DFT results

Q: What does r²SCAN give for Cs₂SI₂Br₄ [I4/mmm]?
A: The volume is 37.4 Å³/atom.

Task: estimate the r²SCAN result for BiVCl6 [R-3] (+2% uniaxial strain along [0001]).
Answer: net moment 0.25 μB/atom

Q: What does EAM (force field) give for AlCu₂Ti [P4/mmm] (remark: doubtful: it relaxed to a cell whose proportions differ from the given one's by over 8%)?
A: The volume is 14.7 Å³/atom.
As measured, AlCu2Ti (Fm-3m) has a volume of 13.66 Å³/atom (diffraction).

Task: estimate the HSE06 result for NiZn2Al [P63/mmc].
Answer: density of states within about 0.2 eV of the Fermi level 0.196 states/eV per atom

Task: estimate the HSE06 result for CuTi₆P₂ [P6̄2m].
Answer: volume 14.8 Å³/atom

Task: estimate the LDA result for BiCa₂NaO₅ [Immm].
Answer: theoretical band gap 1.21 eV

Q: What does SOGGA give for Sn₃Zn₅La₂ [P4̄m2]?
A: The volume is 21.7 Å³/atom.

Q: What does HSE06 give for MoNb₇ [I4/mmm] (remark: without LO-TO splitting)?
A: The top optical phonon is 230 cm-1.

Q: What does PET-OMAD-S (machine-learned potential) give for OsIn2 [Fddd]?
A: The volume is 18.1 Å³/atom.

Task: estimate the r²SCAN result for ZrCu₂CaS₄ [I222] (pressure: 3 GPa).
Answer: lattice constant a 6.196 Å, lattice constant b 6.721 Å, lattice constant c 7.475 Å, density 4.125 g/cm³, mean distance to the nearest neighbour 2.336 Å and mean distance from the Zr site to its 4 nearest neighbours 2.421 Å

Task: estimate the r2SCAN+rVV10 result for Mg3CdSn2S6 [P4mm].
Answer: energy of formation -0.81 eV/atom

Q: What does LDA give for HfSnK₂Se₄ [Imma] (remark: doubtful: it includes the strain energy of another functional's geometry)?
A: The energy of formation is -1.18 eV/atom.

Task: estimate the PBEsol result for MgHF [Ima2].
Answer: energy relative to the Pmn21 order 0.701 meV/atom

Q: What does PBEsol give for InKSe [Cmcm] (remark: without LO-TO splitting)?
A: The top optical phonon is 187 cm-1.

Task: estimate the WC result for SrCoNi3O8 [R-3m].
Answer: theoretical band gap 0.00 eV

Task: estimate the PBE0@PBE result for monoclinic aluminum niobate (-0.8% [010] uniaxial strain).
Answer: theoretical smallest direct gap 6.523 eV

Task: estimate the LDA result for Cd4Ga6O12S [I-43m] (remark: doubtful).
Answer: hole mass (harmonic mean over directions) 0.791 m_e

Q: What does r²SCAN give for YCoGe2 [Cmcm]?
A: The volume is 17.5 Å³/atom.

Q: What does PET-OMat-S (machine-learned potential) give for SnHf₅Si₂ [I4/mcm]?
A: The lowest optical phonon at the zone centre (negative if imaginary) is 69.32 cm⁻¹.

Q: What does PET-OMat-S (machine-learned potential) give for HfSi3O8 [P2/m]?
A: The volume is 9.1 Å³/atom.

Task: estimate the rev-vdW-DF2 result for ZrHfI₄Cl₂ [C2] (biaxial ε∥ = +2%, (001) plane).
Answer: energy relative to the unstrained cell 1.427 meV/atom and mean in-plane stress, positive in tension 0.384 GPa

Task: estimate the PBEsol result for VCa₂O₄ [I4̄2d] (ferromagnetic order).
Answer: energy of formation -2.83 eV/atom

Q: What does PBEsol+DMFT give for Ni₃Mn₃Y₅Mg [Imm2]?
A: The largest lasting moment of a d shell in the paramagnet is 3.204 μB and the largest instantaneous moment of a d shell is 3.389 μB.

Task: estimate the r2SCAN+rVV10 result for Mo₂W₂SeTe₇ [P3m1] (+2% [11̄00] uniaxial strain, lateral dimensions fixed).
Answer: mean electron mass 0.71 m_e